Cs2PdSeTe (Imm2), neutral Cu interstitial, 35-atom cell by hybrid DFT (HSE06) => computed widest gap near the Fermi level 1.513 eV, computed gap between filled and empty levels 0.000 eV
LaAuSTe (Pbcm), Br substituting for S, site fraction 1/8 by MACE-MPA-0+D3(BJ) (machine-learned potential) => substitution energy 0.10 eV
V$_3$Se$_4$(010) (C2/m), 6.7-Å-thick slab by DFT-PBEsol (remark: not the ground state; doubtful) => work function 4.86 eV
MoSn5 (I4/mcm), (100) surface, 7.1 Å film by HSEsol (remark: doubtful: it includes the strain energy of another functional's geometry) => surface energy 0.92 J/m2
SiO$_2$ (Ama2), S substituting for O (site 1 of 3), site fraction 1/32 by MACE-MPA-0 (machine-learned potential) => substitution energy 4.04 eV
Cd5PbS6 (C2/m) by hybrid DFT (HSE06) => elastic Debye temperature 275.7 K
Nb$_5$SiAs$_2$ (C2/c), neutral H at an interstitial site, calculated in a cell of 32 atoms by r2SCAN+SOC => density of states within about 0.4 eV of the Fermi level 0.507 states/eV per atom
SrCaPtAl (R3m), Au substituting for Pt, x_Au = 14.3% by WC => density of states within about 0.4 eV of the Fermi level 0.759 states/eV per atom
Ti2PtAgAl2 (P-6m2), (11-20) surface, 4.4 Å film by r2SCAN+SOC => density of states within about 0.2 eV of the Fermi level 1.223 states/eV per atom
α-cristobalite GeO$_2$(101) (P4$_1$2$_1$2), 12.3-Å-thick slab by hybrid DFT (HSE06) => electron affinity 4.54 eV
Sr$_2$GeSe$_4$ (Ama2), I substituting for Se (3-fold site), site fraction 1/16 by HISS => computed widest gap near the Fermi level 1.402 eV, computed gap between filled and empty levels 1.159 eV, net spin moment of the cell 1 μB, largest spin moment on one atom 0.240 μB; vs experimental value: undoped Sr2GeSe4 (Ama2): band gap 2.0 eV (optical)
Cr4AuGeC2 (P-6m2), (11-20) surface, 5.8 Å film by DFT-PBEsol => net magnetic moment 0.55 μB/atom
RuOsTe2Se2 (C2) by PET-MAD-S 1.6 (machine-learned potential) => transverse speed of sound in a polycrystal 2.899 km/s, elastic Debye temperature 345.4 K
akimotoite (MgSiO$_3$) (R-3), W substituting for Si, site fraction 1/8 by DD-r2SCANH => computed gap between filled and empty levels 3.518 eV, net spin moment of the cell 2 μB, largest spin moment on one atom 1.577 μB
HfZr$_5$N$_6$ (P-62m) by PET-OMat-S (machine-learned potential) => elastic Debye temperature 524.4 K
Ti$_4$CrGa$_3$ (I4/mmm) by DFT (r2SCAN) => lattice constant a 4.338 Å, lattice constant c 12.76 Å, density 6.260 g/cm³, mean distance to the nearest neighbour 2.661 Å, shortest distance between two atoms 2.657 Å
RuCoGaGe (F-43m), Sn substituting for Ga, 1 in 8 by AM05 (remark: doubtful: it includes the strain energy of another functional's geometry) => substitution energy 1.36 eV
Pt3TeS4Se (R3), sheet, 1 layer by rMS-RPBEl (remark: doubtful) => ionization energy 5.37 eV
Cu$_2$ZnAlGa (Fmm2) by DFT (r2SCAN) => density 6.663 g/cm³, mean distance to the nearest neighbour 2.471 Å, lattice constant a 8.155 Å, lattice constant b 8.191 Å, lattice constant c 17.26 Å, mean distance from Al to its 10 nearest neighbours 2.690 Å
Cr$_3$Pd$_7$(110) (C2/m), 14.9-Å-thick slab by r2SCAN+rVV10 (remark: not the ground state; doubtful: it includes the strain energy of another functional's geometry) => surface energy 2.09 J/m2
BiAlO3 (Pcca) by r2SCAN+D4 => computed band gap 2.82 eV
Ti$_2$CSb (R-3m) by DFT (r2SCAN) => computed band gap 0.00 eV
Fe$_3$N$_2$(100) (Pnma), 11.4-Å-thick slab by HISS => net magnetic moment 1.53 μB/atom
SrNiGe$_2$(001) (Cmcm), 8.3-Å-thick slab by DFT (r2SCAN) => work function 3.67 eV
YHSe2, neutral Se vacancy (4-fold site) in a sheet, 32-atom cell by r2SCAN+D3(BJ)-ATM => net spin moment of the cell 0.000 μB, largest spin moment on one atom 0.090 μB
Cs$_3$AuGe$_4$(100) (Pmmn), 17.8-Å-thick slab by hybrid DFT (HSE06) => computed smallest direct gap 0.772 eV
Sr$_2$Sb$_2$Te(100) (I4/mmm), 4.3-Å-thick slab by DFT (r2SCAN) => electron affinity 3.13 eV
Cu$_2$ZnSiS$_3$Se (Ama2) by vdW-DF (remark: doubtful: it includes the strain energy of another functional's geometry) => formation energy -0.52 eV/atom
orthorhombic SiAs$_2$ (Pbam), atomically thin sheet, 3-layer by rVV10 => ionization energy 5.02 eV
Mn$_2$B (I4/mcm), Co substituting for Mn, site fraction 1/16 by hybrid DFT (HSE06) => density of states within about 0.4 eV of the Fermi level 0.286 states/eV per atom, spin polarisation near the Fermi level 19.27 %, largest spin moment on one atom 2.952 μB
ZrNbN(100) (P4/nmm), 6.6-Å-thick slab by TM => density of states within about 0.2 eV of the Fermi level 0.734 states/eV per atom
Al$_2$BPAs$_2$(11-20) (P3m1), 7.5-Å-thick slab by DFT (LDA) (remark: doubtful: it includes the strain energy of another functional's geometry) => surface energy 0.58 J/m2